First-principles data

With GGA-PBEsol, we obtain for ordered Nb0.5Ta0.5Ru2 (Amm2) (remark: doubtful: the cell and its end members may not have kept one structure) a formation energy referenced to the Cmmm phases of NbTa5 and NbRu5 of -18.07 meV atom⁻¹.
Calculations on Fe2PdPtNi4B4 (Amm2) with r²SCAN yield an average distance from Pt to its 15 nearest neighbors of 2.561 Å.
With GGA-PBEsol, we obtain for FrFeF6 (R-3m) (remark: doubtful: two programs disagree under PBEsol) an effective mass of electrons of 5.12 m_0.
With SevenNet-l3i5 (machine-learned potential), we obtain for MgCu2Zn2O5 (R3m) a heat of formation of -1.22 eV/atom.
Calculations on C40 niobium disilicide (P6422) with GGA-PBEsol yield a volume of 14.4 Å³/atom. As measured, NbSi2 (P6422) has a volume of 14.60 Å³/atom (diffraction).
Calculations on rock-salt strontium monoxide (Fm-3m) with AFQMC yield a volume of 17.1 Å³/atom. Experiment gives SrO (Fm-3m) a volume of 17.18 Å³/atom (diffraction).
With GGA-PBEsol, we obtain for Ca3Al3Si2TaO14 (P321) a compression modulus of 109 GPa.
Calculations on MnIrPtAu (Pmmm) with r²SCAN+SOC (remark: not the ground state) yield a net magnetization of 1.12 Bohr magnetons per atom.
Calculations on Al3Co2 (P-3m1) with optB88-vdW yield a heat of formation of -0.50 eV/atom.
Calculations on LaZnSn2 (P4/nmm) with r²SCAN yield a C33 of 69.56 GPa, a C44 of 35.37 GPa, an isotropic Poisson ratio (VRH) of 0.258, a polycrystalline longitudinal sound velocity of 3.836 km s⁻¹, a transverse elastic wave velocity in the polycrystal of 2.191 km s⁻¹ and an elastic Debye temperature θ_D of 244.7 K.
With PET-OMAD-S (machine-learned potential), we obtain for Ga2AlBN4 (R3m) a volume of 9.8 Å³/atom.
With GGA-PBEsol, we obtain for Ba2RuH6 (Fm-3m) a static dielectric constant of 11.5.
Calculations on ordered Cd0.5Mg0.5Se0.5Te0.5 (I212121) with GGA-PBEsol (remark: doubtful) yield a static dielectric constant of 9.4.
Calculations on zinc monoxide (ZnO) (I4cm) with HSE yield a theoretical bandgap energy of 2.63 eV. Measurements on ZnO (P63mc) find a band gap of 3.28 eV (powder, 300 K, photoluminescence).
Calculations on phosphorus(III) oxide (P2O3) (Fdd2) with GGA-PBEsol yield a ρ_calc of 2.025 g/cm^3, a mean distance to the closest neighbouring atom of 1.646 Å, a b of 16.59 Å and a ⟨d⟩ from the P site to its 3 NNs of 1.650 Å. In experiments on P2O3 (monoclinic, P21/m), the density is 2.135 g/cm³.
With PET-OMAD-S (machine-learned potential), we obtain for LaInSe3 (P21/m) a heat of formation of -1.13 eV/atom.
Calculations on LaSc2Zn (P4/mmm) with SevenNet-l3i5 (machine-learned potential) yield a heat of formation of -0.16 eV/atom.
With r²SCAN, we obtain for CuAu2AsS4 (I-42m) (using the CuAu2AsSe4 cell parameters) a mean distance to the closest neighbouring atom of 2.435 Å and a ⟨d⟩ from the S site to its 4 NNs of 2.510 Å.
With GGA-PBEsol, we obtain for Li2BaHfO4 (I-42m) an effective mass of electrons of 0.55 m_0.
With r²SCAN, we obtain for SrIr2O6 (P-31m) a net magnetization of 0.23 Bohr magnetons per atom.
Calculations on SrLaAuS3 (Cmcm) with HSE yield a theoretical bandgap energy of 2.53 eV.
Calculations on PbSiO4 (Cmmm) with r²SCAN yield a heat of formation of -1.74 eV/atom.
With rVV10, we obtain for Se5S3 (P1) a volume of 27.6 Å³/atom.
Calculations on Cs2CaCl2I2 (I4/mmm) (-1.5% uniaxial strain along [100]) with r²SCAN yield a unit-cell edge length c of 19.20 Å, a ρ_calc of 3.663 g/cm^3, a mean distance to the closest neighbouring atom of 3.123 Å, a minimum first-shell coordination distance d_min of Cs of 3.709 Å, a longest Cs–neighbour distance in the first coordination sphere of 3.913 Å and an average transverse strain of 0.351 %.
Calculations on TiCuGe (P-62m) with HSE12+SOC yield a theoretical bandgap energy of 0.00 eV.
Calculations on Nb3Pd (Pm-3n) with DFT-LDA yield a volume of 16.8 Å³/atom.
With r²SCAN+D3(BJ)-ATM, we obtain for Fr3AtI2Br3Cl3 (Cm) an ε_∞ (isotropic average) of 3.406 and a n_avg (long-wavelength limit, mean over directions) of 1.845.
With HSE06+D3, we obtain for COS (R3m) (at 1.5 GPa) a volume of 19.1 Å³/atom.
Calculations on SrBe2PAs (I4mm) with HSE yield an effective mass of electrons of 0.36 m_0.
With PET-OMat-S (machine-learned potential), we obtain for Ti3CuZn2 (P4mm) a C44 of 85.72 GPa, an isotropic Poisson ratio (VRH) of 0.331, a polycrystalline longitudinal sound velocity of 5.046 km s⁻¹, a transverse elastic wave velocity in the polycrystal of 2.539 km s⁻¹ and an elastic Debye temperature θ_D of 341.5 K.
With r²SCAN, we obtain for SrCuP (P-6m2) a compression modulus of 72 GPa.
Calculations on CaZnPH (R-3m) with rev-vdW-DF2 yield a theoretical bandgap energy of 0.64 eV.